Eu6FeCoC8 in P-1, No. 2 was studied in DFT (PBEsol) (remark: doubtful), where its net spin moment equals 2.52 μ_B/atom.
ordered Hf0.5Zr0.5SSe in P2/m, No. 10 was studied in r²SCAN+D3(BJ), where its formation energy equals -1.72 eV/atom.
HfVRuNi in P4mm, No. 99 (on the lattice of HfTiRuNi) was studied in DFT (PBEsol), where its average nearest-neighbor distance ⟨d_NN⟩ equals 2.623 angstrom and its average of the 8 shortest interatomic distances from the V site equals 2.583 angstrom.
Within DFT (PBEsol), TaVO5 in Pmc2_1, No. 26 (+1.5% biaxial strain in the (001) plane) is found to have a distance from tantalum to the furthest atom in its first coordination sphere of 2.031 angstrom and a (001) out-of-plane strain of -0.452 %.
C18H18Cl2N2O2 in P-1, No. 2 (-3% biaxial strain in the (010) plane) was studied in r²SCAN+D3(BJ), where its effective mass of electrons equals 3.57 mₑ.
Within r2SCAN meta-GGA, ordered Sr0.8Ba0.2S in I4/mmm, No. 139 is found to have a formation energy of -2.44 eV/atom.
Within DFT (PBEsol), Sc5Co4Sb in P4/mmm, No. 123 (no spin) is found to have a lattice constant a of 3.074 angstrom, a c of 17.09 angstrom, a ρ_calc of 5.987 g/cm3 and an average nearest-neighbor distance ⟨d_NN⟩ of 2.699 angstrom.
CH2N4 in P1, No. 1 was studied in rev-vdW-DF2, where its lattice constant a equals 3.572 angstrom, its cell length b equals 4.671 angstrom, its c equals 4.907 angstrom, its ρ_calc equals 1.625 g/cm3 and its average nearest-neighbor distance ⟨d_NN⟩ equals 1.177 angstrom. In the lab, it shows a = 3.725, b = 4.773, c = 4.936 Å (293 K, X-ray diffraction, on the paper's own axes).
HfZrTaS6 in Cm, No. 8 was studied in HSE06+D3(BJ), where its calculated energy band gap equals 0.00 eV.
Within HSE06 hybrid DFT, Y2OsNiGe4 in Amm2, No. 38 is found to have a minimum optical phonon frequency ω_min at the Γ point (imaginary modes negative) of 44.04 1/cm.
NaLuTe2 in R-3m, No. 166 was studied in vdW-DF-cx, where its calculated energy band gap equals 1.22 eV.
Within HSE06+D3(BJ), ordered Zr0.5Ti0.5Se2 in P2/m, No. 10 (-1% biaxial strain in the (001) plane) is found to have a calculated energy band gap of 0.00 eV.
Within mBEEF, Nb2V3Mo in R-3m (-3% biaxial strain in the (0001) plane) is found to have a calculated energy band gap of 0.00 eV.
Within r2SCAN meta-GGA, K2AgAuS2 in C2/m, No. 12 is found to have a formation energy of -0.85 eV/atom.
Within r2SCAN meta-GGA, TaPt2Pd in Pmmn, No. 59 (+1.6% biaxial strain in the (001) plane) is found to have a lattice constant a of 4.650 angstrom, a cell length b of 5.649 angstrom, a c of 4.804 angstrom, a ρ_calc of 17.83 g/cm3, an average nearest-neighbor distance ⟨d_NN⟩ of 2.751 angstrom and a shortest Ta nearest-neighbour distance of 2.747 angstrom.
Within DFT (PBEsol), Cu3VSSe3 in R3m, No. 160 is found to have a formation energy of -0.51 eV/atom.